La3YAl4O12 (Im-3m), at 12 GPa; HSE06@PBE; computed E_g^dir 5.263 eV
ordered MoTe0.75S1.25 (Cm); HSE06@PBE; computed E_g^dir 1.415 eV
Al1 Ga2 Sb3 (P3m1); DFT-PBE; lowest optical phonon frequency at Γ (imaginary shown as negative) 40.84 cm⁻¹
zinc-blende GaN (F-43m), +0.75% uniaxial strain along [001]; MACE-MPA-0 (machine-learned potential); average volume per atom 11.7 Å³ per atom [measured: unstrained GaN (P63mc): volume 11.52 Å³/atom (diffraction)]
ordered ZnS0.5Se0.5 (Pmc2_1); PET-OMat-S+D3(BJ) (machine-learned potential); formation enthalpy -0.76 eV atom⁻¹
Fe2 Pd1 Pt1 (I4/mmm); EAM (force field) (remark: without LO-TO splitting); highest-frequency Γ mode without LO–TO splitting 247 cm⁻¹
ordered Ge1.5Si1.5N4 (C2); DFT-PBE (remark: doubtful); hole eff. mass (directional harmonic avg.) 1.385 m_0
As1 Ga1 In2 Sb2 (Imm2), ε_biax = +3.6% in the (010) plane, all other strains zero; DFT (r2SCAN); ⟨d_NN⟩ 2.686 Å; shortest In–neighbor distance in the first coordination shell 2.697 Å; largest In–ligand distance in the first coordination shell 2.886 Å
Ge1 K2 O4 Pb1 (C2); hybrid DFT (HSE06); computed E_g^dir 4.105 eV
ordered LiTa0.5Nb0.5O3 (R3), ε_biax = +2.4% in the (0001) plane, all other strains zero; AM05; effective mass of electrons 1.14 m_0
iron platinum (R-3m); DFT-PBEsol; magnetization M 1.61 μB per atom [measured: FePt (L1_0, P4/mmm): saturation moment per atom 1.7 μB (approximate value, magnetometry)]
Mg1 O7 Zn6 (R3m), +1% (0001) biaxial strain; DFT-PBEsol; average volume per atom 12.0 Å³ per atom
S1 Se1 V1 (P-6m2); PBE+D3(BJ); average volume per atom 17.7 Å³ per atom
Ga1 N3 Sc2 (P-3m1), +1.2% (0001) biaxial strain; DFT-PBEsol; effective mass of electrons 0.39 m_0
titanium(IV) oxide-II; GFN1-xTB (tight binding); average volume per atom 9.2 Å³ per atom [measured: TiO2 (P42/mnm): volume 10.39 Å³/atom (300 K, diffraction)]
ZnHgSTe (R3m); DFT (LDA) (remark: without LO-TO splitting); highest-frequency Γ mode without LO–TO splitting 312 cm⁻¹